Computed values

Formula  Space group  System  Method  Remark  Result  lab value
Na3Bi  Fm-3m  -  r2SCAN+rVV10  without LO-TO splitting  top zone-centre optical mode 164 cm-1  -
tetragonal BaPtGe3  I4mm  -  PBEsol+SOC  -  maximum phonon energy 29 meV  -
orthorhombic Ca2Ta2O7  Cmc21  electron carriers  HSE06+SOC  -  absolute Seebeck coefficient S(T = 600 K) at doping level N = 1e+18 cm⁻³ -566 μV K⁻¹; absolute Seebeck coefficient S(T = 600 K) at doping level N = 1e+19 cm⁻³ -369 μV K⁻¹; absolute Seebeck coefficient S(T = 600 K) at doping level N = 1e+20 cm⁻³ -178 μV K⁻¹; absolute Seebeck coefficient S(T = 600 K) at doping level N = 1e+21 cm⁻³ -45 μV K⁻¹  -
monoclinic ZnTa2O6  C2/m  hole transport  r2SCAN+SOC  -  absolute Seebeck coefficient S(T = 300 K) at doping level N = 1e+18 cm⁻³ 691 μV K⁻¹; absolute Seebeck coefficient S(T = 300 K) at doping level N = 1e+19 cm⁻³ 493 μV K⁻¹; absolute Seebeck coefficient S(T = 300 K) at doping level N = 1e+20 cm⁻³ 297 μV K⁻¹; absolute Seebeck coefficient S(T = 300 K) at doping level N = 1e+21 cm⁻³ 117 μV K⁻¹  -
wurtzite-stannite Cu2CdGeS4  Pmn21  T = 300 K  r2SCAN meta-GGA  -  lattice thermal conductivity along the a axis 4.8 W/(m K); lattice contribution to the b-axis thermal conductivity 3.7 W/(m K); lattice thermal conductivity κl in the c direction 4.7 W/(m K)  -
orthorhombic Sr2SiSe4  Ama2  -  r2SCAN+rVV10 and r2SCAN  signs depend on the cell's orientation  piezoelectric stress coefficient e15 -0.57 C/m2; piezoelectric stress coefficient e24 0.20 C/m2; piezoelectric stress coefficient e31 -0.38 C/m2; piezoelectric stress coefficient e32 0.06 C/m2; piezoelectric stress coefficient e33 0.38 C/m2  -
orthorhombic CuTaS3  Pnma  -  r2SCAN meta-GGA  -  V/N 19.9 Å³ per atom  volume = 19.80 Å³/atom (diffraction)
rhombohedral CdInSbTe  R3m  T = 300 K  r2SCAN+rVV10  -  lattice thermal conductivity along the a axis 5.4 W/(m K); lattice contribution to the b-axis thermal conductivity 5.4 W/(m K); lattice thermal conductivity κl in the c direction 5.2 W/(m K)  -